## Nb2SiTe4 (P2_1/c, monoclinic)
r2SCAN+rVV10 results
volume: 25.8 Å³ per atom

## Mn2Ga2Si (P-3m1, trigonal)
r²SCAN results
volume: 14.4 Å³ per atom

## TiCu8Zn2 (C2/m, monoclinic)
r²SCAN results
volume: 12.2 Å³ per atom

## (NH4)3Zr2(SO4)F9·2H2O (C2/m, monoclinic)
r2SCAN+rVV10 results
volume: 8.7 Å³ per atom
observed: volume = 9.04 Å³/atom (diffraction)

## Y4GaC2S (P-6m2, hexagonal)
r²SCAN results
volume: 20.5 Å³ per atom

## CdIn6Br8 (R-3, rhombohedral)
r2SCAN+rVV10 results
volume: 33.6 Å³ per atom

## KNaTcBr6 (P-31c, trigonal)
r2SCAN+rVV10 results
volume: 32.4 Å³ per atom

## Cs3NaAg2H6 (P-3m1)
r²SCAN results
volume: 23.7 Å³ per atom

## ZrPo (P6_3/mmc, hexagonal)
r²SCAN results
volume: 26.2 Å³ per atom
observed: volume = 24.30 Å³/atom (diffraction)

## Zr2Ir3Si (R-3m)
r²SCAN results
volume: 16.2 Å³ per atom

## BaRh4O8 (R-3m)
r²SCAN results
volume: 15.3 Å³ per atom

## Pd4CuZn8 (Pmm2, orthorhombic)
r²SCAN results
volume: 14.2 Å³ per atom